According to DFT (PBE), TaSbV2O10 (Pm, #6) has a heat of formation of -2.14 eV/atom.
At the DFT (PBEsol) level, cubic perovskite TiLaO3 (P = 3 GPa) shows a cell volume per atom of 11.8 Å^3/atom. In the lab, TiLaO3 (Pm-3m) at ambient pressure shows a volume of 12.05 Å³/atom (diffraction).
According to EAM (force field), Ag3Co (Pmm2, #25) (+3% uniaxial deformation along [100], cell otherwise fixed) has an E_strain of 7.506 meV per atom and a uniaxial stress (tension positive) of 4.790 GPa.
At the r2SCAN meta-GGA level, Na5H7Se4O18 (P-1, #2) (ε_biax = +2.4% in the (010) plane) shows an E_strain of 2.027 meV per atom and a mean biaxial stress (tension positive) of 1.378 GPa.
At the MACE-MPA-0 (machine-learned potential) level, Sn2TaBa3O9 (P4/mmm, #123) shows a heat of formation of -2.60 eV/atom.
At the DFT-LDA level, InAlN2 (Cm, #8) (+1.5% biaxial strain parallel to (001), zero out-of-plane strain) shows a hole effective mass mh* harmonically averaged over directions of 0.373 m0.
At the SevenNet-0 (machine-learned potential) level, Pb2SbNbO6 (Amm2, #38) shows a frequency of the lowest Γ-point optical mode (negative values denote imaginary frequencies) of -54.44 cm^-1.
According to HSE06 hybrid DFT, a sheet of HfZrSe4 (+1.5% uniaxial strain along a shortest lattice vector) has a calculated band-gap energy of 1.07 eV.